Calculated properties

Compound  Space group  Theory  Remark  Result  expt.
cubic elpasolite Cs$_2$KMnF$_6$  -  LAK  -  site-resolved spin magnetic moment of Mn 3.27 μB  -
NiAs-type manganese arsenide  -  BLYP  -  site-resolved spin magnetic moment of Mn 3.17 μB; site-resolved spin magnetic moment of As 0.12 μB  ordered moment = 3.3 μB (for Mn, at 4 K, by neutron diffraction), ordered moment = 0.23 μB (NiAs type, for As, induced, antiparallel to Mn moment, neutron diffraction)
MnPt  P4/mmm  HSE06+D3  -  site-resolved spin magnetic moment of Mn 4.25 μB  ordered moment = 4.3 μB (for Mn, neutron diffraction)
half-Heusler MnIrSn  -  BEEF-vdW  -  site-resolved spin magnetic moment of Mn 3.72 μB  -
orthorhombic terbium manganite  -  SCAN  4f moments left out  site-resolved spin magnetic moment of Mn 3.14 μB  ordered moment = 3.95 μB (for Mn, the largest moment in an elliptical cycloid, at 12 K, by neutron diffraction, on a powder)
spinel Mn ferrite  -  PBE+D3  D3 may have made this false  site-resolved spin magnetic moment of Mn 3.00 μB; site-resolved spin magnetic moment of Fe 3.58 μB  ordered moment = 4.6 μB (spinel, powder, for Mn, 4.2 K, mean over tetrahedral A site, about 81% Mn, rest Fe, neutron diffraction), ordered moment = 4.6 μB (spinel, for Fe, 4.2 K, octahedral B-site average, about 90% Fe, rest Mn, neutron diffraction)
Heusler Mn$_2$VGa  Fm$\bar{3}$m  SCAN  -  site-resolved spin magnetic moment of Mn 3.31 μB; site-resolved spin magnetic moment of V 1.95 μB  ordered moment = 1.28 μB (for Mn, with roughly 8% anti-site disorder, at 6 K, by neutron diffraction), ordered moment = 0.71 μB (for V, 295 K, neutron diffraction at room temperature)
spessartine (Mn$_3$Al$_2$Si$_3$O$_{12}$)  -  PBE  -  site-resolved spin magnetic moment of Mn 4.25 μB  -
half-Heusler MnNiSb  -  r2SCAN+D4  -  site-resolved spin magnetic moment of Mn 3.86 μB; site-resolved spin magnetic moment of Ni 0.18 μB  ordered moment = 3.85 μB (for Mn, XMCD sum rules), ordered moment = 0.19 μB (for Ni, at 15 K, by polarised neutron scattering)
manganese(II) tungstate  P2/c  PBE  -  site-resolved spin magnetic moment of Mn 3.96 μB  ordered moment = 4.6 μB (for Mn, at a low temperature, by neutron powder diffraction, on a polycrystal)
pyrite-type manganese ditelluride  -  revPBE+D3  D3 may have made this false  site-resolved spin magnetic moment of Mn 2.65 μB  ordered moment = 4.28 μB (for Mn, 4 K, neutron diffraction)
Mn$_2$Al$_3$Si$_3$O$_{11}$(OH)$_3$  P2$_1$/m  revTPSS  -  site-resolved spin magnetic moment of Mn 4.18 μB  -
hexagonal MnPtGa  -  HSE06+D3  -  site-resolved spin magnetic moment of Mn 4.19 μB  -
intermetallic MnPd  Pm$\bar{3}$m  HSE06+D3  -  site-resolved spin magnetic moment of Mn 4.33 μB  MnPd (P4/mmm): ordered moment = 4.4 μB (for Mn, neutron diffraction)
zincblende manganese(II) sulfide  -  MS2  -  site-resolved spin magnetic moment of Mn 4.07 μB  ordered moment = 5 μB (β, zinc blende, for Mn)
BiMn2O5  Pbam  PBE0  -  site-resolved spin magnetic moment of Mn 3.27 μB  -
manganese metasilicate  P2$_1$/c  vdW-DF-cx  -  site-resolved spin magnetic moment of Mn 4.07 μB  -
MnPSe3  R-3  rev-vdW-DF2  -  site-resolved spin magnetic moment of Mn 4.15 μB  ordered moment = 4.666 μB (layered rhombohedral, powder, for Mn, 15 K, neutron magnetic PDF)
pyrite-type manganese diselenide  Pa$\bar{3}$  r2SCAN0  -  site-resolved spin magnetic moment of Mn 4.55 μB  ordered moment = 5 μB (cubic, for Mn, 4.2 K)
monoclinic CuMnO$_2$  -  RPBE  -  site-resolved spin magnetic moment of Mn 3.18 μB  ordered moment = 3.03 μB (for Mn, roughly, at 4 K, by neutron diffraction, on a powder)
C1b MnPtSn  -  HSE06  -  site-resolved spin magnetic moment of Mn 4.37 μB  ordered moment = 3.52 μB (cubic half-Heusler, for Mn, 2 K, powder neutron diffraction)
MnPS3  C2/m  HSEsol  -  site-resolved spin magnetic moment of Mn 4.42 μB  ordered moment = 4.43 μB (monoclinic layered, antiferromagnetic, for Mn, neutron powder diffraction)
intermetallic Mn$_3$Sn  P6$_3$/mmc  r2SCAN+D4  -  site-resolved spin magnetic moment of Mn 3.81 μB  ordered moment = 2.54 μB (single crystal, for Mn, single-crystal neutron diffraction at 300 K)
HoMnO3  P63cm  r2SCAN0  4f moments left out  site-resolved spin magnetic moment of Mn 3.28 μB  ordered moment = 3.5 μB (hexagonal YMnO3 type, for Mn, neutron diffraction)